First-principles data

Q: What does HSE06 give for tetragonal Mo2Zr3 in I4/mmm?
A: The calculated band gap is 0.00 eV.

Task: estimate the rVV10 result for tetragonal AlNi5Se2 in I4/mmm.
Answer: calculated band gap 0.00 eV

Task: estimate the PBEsol result for orthorhombic Ti2HfN2 (010) in Immm (t_film = 4.1 Å).
Answer: calculated band gap 0.00 eV

Q: What does PBEsol give for the (100) surface of InAl4N5 in I-4 (10.6 Å film)?
A: The calculated band gap is 0.71 eV.
When Al0.8In0.2N (alloy, P63mc) is measured, the band gap is 4.24 eV (film, along c, 300 K, spectroscopic ellipsometry).